formula	space group	case	expt.	functional	remark	result
ScHf2As3Se6	No. 162	-	-	DFT (r2SCAN)	-	cell volume per atom 25 Å^3/atom
ZrOs (B2) with the Os-richness parameter set to 0.25	-	-	-	DFT-PBE	-	average surface energy 1.72 J/m²; mean work function 3.20 eV
BaCaO2	Pnma	-	-	DFT (r2SCAN)	-	cell volume per atom 18 Å^3/atom
Si: silicon with 1 Cu and 1 Li added, in charge state +1, structure 77b141	-	-	-	our DFT code (PBEsol)	-	total energy change from the initial state -2.47 eV
SrPtP	I41md	-	-	DFT (r2SCAN)	-	computed bandgap energy 0.0 eV
Na2CaCl4	No. 74	-	-	r2SCAN+rVV10	-	cell volume per atom 27 Å^3/atom
Sr12O11	No. 123	-	-	r2SCAN+rVV10	-	cell volume per atom 18 Å^3/atom
IrSi2	Fm-3m	-	-	DFT (r2SCAN)	-	magnetic moment per atom 0.0 μ_B/atom
ReNiP	P-62m	(11-21) surface	-	RPBE	-	N adsorption energy (RPBE) -0.73 eV; O adsorption energy (RPBE) -0.30 eV; DFT-RPBE ΔΔE_ads(N − O) -0.43 eV
VReO6	No. 5	-	-	r2SCAN+rVV10	-	computed bandgap energy 2.1 eV
4H-SiC:Al ([Al] = 10^18.5 cm⁻³, growth temperature 1700 °C, anion share 1)	-	-	-	VASP (PBEsol with hybrid band edges)	-	log10 of the hole concentration in cm⁻³ 16.24; log₁₀ of the concentration of compensating charges in cm⁻³ 14.21; log₁₀ solid solubility (cm⁻³) 19.64; supersaturation in energy terms -0.797 eV
F–Si–O–Si(CH2)(O)–F dimer structure under +1% strain	-	-	-	r2SCAN ΔSCF with a full core hole	-	ΔEB(O 1s) -0.18 eV; Si 2p chemical shift for the right-hand atom 2.94 eV
Ru (10-11) TB + Hf + Ni	-	-	-	DFT-PBE	-	excess energy per unit grain boundary area -0.264 J/m²; ideal work of separation 4.91 J/m²; embrittling potency 0.348 eV per solute; segregation energy ΔE_seg for the least favourably bound solute atom -0.613 eV
10^20.6 cm⁻³ Nb-doped WSe2 from growth at 1100 °C and anion share 0.6	-	-	-	our DFT code (r2SCAN)	an upper limit	log₁₀ of the concentration of compensating charges in cm⁻³ 12
LuInSe2	No. 166	-	-	r2SCAN+rVV10	-	ρ_calc 6.91 g/cm^3; decomposition energy ΔEd (compound minus competing phases) 38 meV/atom; E_coh 4.59 eV per atom
LaTeI	No. 59	-	-	hybrid DFT (HSE06)	-	computed minimum direct energy gap 2.56 eV
GdCo3	No. 12	-	-	DFT (r2SCAN)	-	enthalpy of formation -0.1 eV per atom
HoNi2P2	No. 139	(103) face	-	DFT (r2SCAN)	on (103), nearest to Ni	dissociation barrier of adsorbed H2 (r2SCAN) 0.51 eV; ΔE‡_diss from H2(g) (r²SCAN) 0.32 eV; final-state energy for H2 dissociation onto adjacent sites (r2SCAN) 0.27 eV; r2SCAN transition-state energy for H2 dissociation 0.32 eV
Cu2Al	No. 63	-	-	DFT (r2SCAN)	-	magnetic moment per atom 0.0 μ_B/atom
ErNi2Ge2	No. 139	(001) face	-	learned potential, on a structure that it relaxed and DFT didn't	-	H adsorption energy from a machine-learned potential (structure relaxed with the same potential) -0.19 eV; N adsorption energy from a machine-learned potential (structure relaxed with the same potential) -0.65 eV; E_ads(H) − E_ads(N) (MLIP relaxation and energies) 0.46 eV
BaOsF6	No. 148	-	-	DFT (r2SCAN)	-	ρ_calc 6.39 g/cm^3; decomposition energy ΔEd (compound minus competing phases) -23 meV/atom; E_coh 4.76 eV per atom
PtTeS	No. 156	-	-	r2SCAN+D4	-	cell volume per atom 21 Å^3/atom
GdN	Fm-3m	-	saturation moment per atom = 3.3 μB (0 K); GdN (Fm-3m): ordered moment = 7 μB (film, 79.4 nm, for Gd, SQUID saturation magnetisation)	DFT (r2SCAN)	-	maximum magnetic moment on an individual atom 6.93 μ_B; saturation magnetization 2.65 T; abs(P(EF)) 100 %; min(E_non-FM) − EFM 10 meV per magnetic atom
Pd2Pt5Rh2Te8	Cm	(001) surface	-	r2SCAN+rVV10	-	specific surface energy 0.6 J/m²